CuCoSn4 in I422 by PBEsol => DOS within ~0.2 eV of EF 0.593 states/eV per atom
MgZn2InGaO6 in Pm, +1.5% biaxial strain parallel to (001) by PBE0@PBE => calculated band gap 3.4 eV
A15 Cr3Ru by SCAN => calculated band gap 0.0 eV; vs expt.: band gap = 0 eV (Cr3Si type, a metal, no gap)
Mn-Co-Mg compound MnCo2Mg3 in P4/mmm, using the MnCo2Tl3 cell parameters by r2SCAN => elastic stiffness constant C13 22.62 GPa, elastic stiffness constant C33 38.50 GPa, elastic stiffness constant C44 42.49 GPa, maximum atom-resolved spin moment 4.544 μB, polycrystalline Poisson's ratio ν (Hill average) 0.171, longitudinal acoustic velocity (polycrystalline average) 4.455 km/s
K2Ga2As3 in P21/c, +1.5% uniaxial strain along [100] by HSE06 => V/N 27 A^3/atom; vs expt.: unstrained K2Ga2As3 (P21/c): volume = 25.95 Å³/atom (diffraction)
sulfur trioxide (SO3) in P-421c, external pressure of 2 GPa by rev-vdW-DF2 => V/N 12 A^3/atom; vs expt.: SO3 (Pna21) at ambient pressure: volume = 14.49 Å³/atom (diffraction)
lanthanum silver oxide LaAgO3 in Pm-3m by r2SCAN => E_f -1.8 eV/atom
AgCuCdSiTe4 in I-4 by LDA => E_f -0.1 eV/atom
hafnium germanate (HfGeO4) in I41/a, -1.2% biaxial strain parallel to (110) by PET-OMAD-S (machine-learned potential) => V/N 10 A^3/atom; vs expt.: unstrained HfGeO4 (I41/a): volume = 10.34 Å³/atom (diffraction)
Ag2Cu2CrTe4 in C2/m by r2SCAN => V/N 23 A^3/atom
ordered In0.8Ga0.2N in I4/m, -1.6% [100] uniaxial strain by HSE06 => cell length c 4.615 Å, calculated density 8.399 g/cc, mean nearest-neighbor separation 2.195 Å, shortest N–neighbor distance in the first coordination shell 2.127 Å, maximum distance from N to its first-shell neighbors 2.412 Å, avg. transverse strain εT 0.507 %
VTi3S4Te4 in P3m1, using the VSn3S4Te4 cell parameters by TPSS => maximum atom-resolved spin moment 1.400 μB
ordered Ge1.25Si1.75C in Pm by r2SCAN => E_f 0.3 eV/atom
iridium silicide Ir3Si in I4/mcm, -3% biaxial strain parallel to (110) by PBEsol => E(ε) − E(0) 46.95 meV per atom, mean in-plane stress (negative in compression) -18.23 GPa
C7H5P in Pc, +1% [010] uniaxial strain by r2SCAN (remark: doubtful: the cell may not be fully relaxed) => directionally averaged hole effective mass (harmonic mean) 3.034 m₀
CaB4O7 in Cmcm by HSE06 => calculated minimum direct band gap 8.972 eV
zirconium cobalt germanide ZrCo3Ge4 in Pm by r2SCAN => E_f -0.1 eV/atom
ordered Cd0.25Zn0.75S0.75Se0.25 in Pmm2 by PET-OMAD-S (machine-learned potential) => V/N 21 A^3/atom
Ag-Au compound Ag5Au2 in I4/mmm by EAM (force field) (remark: without LO-TO splitting) => highest Γ-point phonon frequency 166 cm-1
antifluorite rubidium oxide, external pressure of 1.5 GPa by r2SCAN => calculated band gap 2.0 eV
C6F6 in P21/c by MVS => calculated minimum direct band gap 4.112 eV
Ti-Pt-In compound TiPtIn in P63/mmc by r2SCAN => E_f -0.7 eV/atom
ordered GeTe0.5Se0.5 in P4/mmm, -1% [110] uniaxial strain by SCAN+rVV10 => E(ε) − E(0) 1.642 meV per atom, σ (uniaxial, tension positive) -1.855 GPa
nickel iridium germanide NiIrGe2 in P21/m by PBEsol => lowest q = 0 optical phonon frequency ν_opt (minus sign if imaginary) 90.39 cm-1
Ta8V in I4/mmm by optB88-vdW => DOS within ~0.2 eV of EF 1.361 states/eV per atom
BiAsSe in Pnma by LDA (remark: doubtful: it includes the strain energy of another functional's geometry) => E_f -0.1 eV/atom
Ga2Al4Sb5As in Cm by r2SCAN => calculated density 4.566 g/cc, mean nearest-neighbor separation 2.599 Å, length of lattice vector a 14.27 Å, lattice constant b 4.311 Å, cell length c 12.17 Å, cell angle beta (conventional cell) 115.2 deg
chromium nickel fluoride CrNiF6 in R-3, -3% biaxial strain parallel to (0001) by r2SCAN0 => calculated band gap 3.7 eV
Ta-Mn-Pd compound TaMnPd6 in P4/mmm by PBEsol => polycrystalline shear wave velocity 2.776 km/s, Debye characteristic temperature from elastic data 377.2 K
lutetium fluoride (LuF3) in Pm-3m, -1.2% [001] uniaxial strain by WC => E(ε) − E(0) 2.140 meV per atom, σ (uniaxial, tension positive) -3.011 GPa
Al4ZrGeS10 in Amm2 by AM05 => directionally averaged hole effective mass (harmonic mean) 0.539 m₀
ordered In0.5Ga0.5P0.75Sb0.25 in Cm by PBEsol => V/N 25 A^3/atom